Simulation summary

As measured, MgO (Fm-3m) has a shear modulus of 131 GPa (periclase, 298 K, VRH aggregate from single-crystal moduli), a Young's modulus of 320 GPa (cubic), a Poisson's ratio of 0.173 (isotropic-solid value), a C11 of 297.08 GPa (single crystal, 298 K) and a C12 of 93 GPa (cubic). According to optB88-vdW, magnesium oxide has an isotropic shear modulus of 126 GPa, an isotropic Young's modulus of 298 GPa, an isotropic Poisson's ratio of 0.182, an elastic constant C11 of 289 GPa, an elastic constant C12 of 90.4 GPa and an elastic constant C13 of 90.4 GPa.
Experiment gives Mo3Si (Pm-3n) a volume of 14.64 Å³/atom (diffraction). At the r2SCAN+D3 level, A15 Mo3Si (Pm-3n) shows a volume of 14.4 Å³ per atom.
In experiments on K2Hg3Sn2S8 (Aea2), the volume is 27.20 Å³/atom (293 K, diffraction). According to r2SCAN+D3, alpha-K2Hg3Sn2S8 has a volume of 27.2 Å³ per atom.
In experiments on InPS4 (I-4), a = 5.6, c = 9.02 Å (structure determination). According to PBE+D3, InPS4 (I-4) has a lattice constant a of 5.595 Å and a lattice constant c of 9.085 Å.
At the G0W0 and the Bethe-Salpeter equation, for the lowest exciton, which may be dark or indirect level, monoclinic CsLaP4O12 (P2_1) (with r2SCAN cell and atomic positions) shows a calculated optical gap of 8.01 eV.
In the lab, PtTe (R-3m) shows a volume of 22.65 Å³/atom (diffraction). According to BLYP, rhombohedral platinum telluride PtTe (R-3m) has a volume of 26.9 Å³ per atom.
In the lab, FeSiO3 (Pbca) shows a volume of 10.94 Å³/atom (diffraction). At the BLYP level, orthorhombic ferrous metasilicate (Pbca) shows a volume of 12.7 Å³ per atom.
According to DFT-PBE, scheelite strontium tungstate (I4_1/a) has a volume of 15.2 Å³ per atom.
At the B3LYP level, hexagonal In2BP3O12 (P6_3/m) shows a calculated band gap of 6.10 eV.
Experiment gives Cr5Si3 (I4/mcm) a volume of 12.18 Å³/atom (diffraction). According to revPBE, Cr5Si3 (I4/mcm) has a volume of 11.9 Å³ per atom.
According to rev-vdW-DF2, cubic cerium hexaboride (Pm-3m) has a net magnetic moment of 0.11 μB per atom.
As measured, EuSe2 (I4/mcm) has a = 6.396, c = 7.859 Å (tetragonal, single crystal, 273 K, single-crystal X-ray diffraction). At the optB86b-vdW level, tetragonal europium diselenide (I4/mcm) shows a lattice constant a of 6.328 Å and a lattice constant c of 7.570 Å.
In the lab, In6S7 (P21/m) shows a = 9.088 Å (on the paper's own axes). According to PBE0, monoclinic hexaindium heptasulfide (P2_1/m) has a lattice constant a of 9.164 Å, a lattice constant b of 3.905 Å, a lattice constant c of 17.453 Å and a cell angle β of 102.12 degrees.
According to HSE06+D3, cubic Sc2O3 (Ia-3) has an elastic constant C33 of 301 GPa, an elastic constant C44 of 97.9 GPa and an elastic constant C66 of 97.9 GPa.
Experimentally, AgGaTe2 (I-42d) has a = 6.29, c = 11.95 Å (chalcopyrite, 298 K). According to revPBE, AgGaTe2 (I-42d) has a lattice constant a of 6.483 Å and a lattice constant c of 12.424 Å.
According to DFT-PBEsol, CsInCl3 (I4/m) has a volume of 31.1 Å³ per atom.
According to revPBE, monoclinic In4(P2S6)3 (P2_1/c) (remark: it relaxed far from the starting structure) has a calculated band gap of 1.46 eV.
Measurements on PbHfO3 (Pbam) find a band gap of 3.4 eV (perovskite, optical measurement). At the r2SCAN0 level, PbHfO3 (Pbam) shows a calculated band gap of 4.92 eV.
According to LAK, tetragonal SrMg3SiN4 (I4_1/a) (with r2SCAN cell and atomic positions) has a calculated least direct gap of 3.78 eV.
Measurements on GeS2 (P21/c) find a formation enthalpy of -125 kJ/mol, or -0.431 eV per atom (at 298 K, by fluorine bomb calorimetry). According to PBE0, layered monoclinic germanium disulfide (remark: it relaxed far from the starting structure) has a formation energy of -0.41 eV per atom.
According to r2SCANh, Reuss's bound, as under hydrostatic pressure, BaMnF4 (Cmc21) has a bulk modulus of 55 GPa.
Experiment gives AuSn4 (Ccce) a = 6.516 Å (298 K, Bond X-ray diffractometry, on the paper's own axes). According to DFT-r2SCAN, eta-AuSn4 (Ccce) has a lattice constant a of 6.548 Å, a lattice constant b of 11.929 Å and a lattice constant c of 6.543 Å.
When CdCO3 (R-3c) is measured, the bulk modulus is 97 GPa. At the DFT-PBE level, otavite (cadmium carbonate) shows a bulk modulus of 89 GPa.
According to r2SCAN0, ErPdBi (F-43m) has a bulk modulus of 96 GPa.
In experiments on CuFeS2 (I-42d), the longitudinal speed of sound is 4.72 km/s (tetragonal chalcopyrite, ceramic, 300 K, ultrasonic 5 MHz transducer), the transverse speed of sound is 2.536 km/s (tetragonal chalcopyrite, ceramic, 300 K, ultrasonic 5 MHz transducer) and the Debye temperature is 319 K (tetragonal chalcopyrite, ceramic, 300 K, from elastic constants, derived from ultrasonic sound velocities). According to optB86b-vdW, CuFeS2 (I-42d) has a longitudinal speed of sound of 4.96 km/s, a transverse speed of sound of 2.21 km/s and a Debye temperature of 284 K.
In the lab, Mn5Si3 (P63/mcm) shows a volume of 12.44 Å³/atom (diffraction). According to r2SCAN+D3, hexagonal Mn5Si3 (P63/mcm) has a volume of 12.4 Å³ per atom.
According to DFT-PBE, full-Heusler Ru2HfSn has a volume of 16.8 Å³ per atom.
Experiment gives HoPt2 (Fd-3m) a volume of 18.23 Å³/atom (diffraction). At the MACE-MPA-0 (a learned potential that was trained on PBE), at its own relaxed structure and not DFT's level, cubic Laves phase HoPt2 shows a volume of 18.8 Å³ per atom.
Experimentally, SnNb2O6 (C2/c) has a = 17.12 Å (film, 20 nm, X-ray diffraction, on the paper's own axes). At the r2SCANh level, foordite tin niobate shows a lattice constant a of 17.114 Å, a lattice constant b of 4.879 Å, a lattice constant c of 5.574 Å and a cell angle β of 91.37 degrees.
At the DFT-HSE06 level, monoclinic aluminum bromide (P2_1/c) (remark: it relaxed far from the starting structure) shows a calculated band gap of 5.62 eV.
According to HISS, triclinic KSbSe2 (P-1) (r2SCAN+rVV10 optimized structure) has a calculated least direct gap of 2.35 eV.
Measurements on BaSrTi2O6 (alloy, Pm-3m) find a smallest direct gap of 3.96 eV (film, optical transmittance). At the PBE0 level, cubic BST50 (Fm-3m) (with r2SCAN cell and atomic positions) shows a calculated least direct gap of 4.02 eV.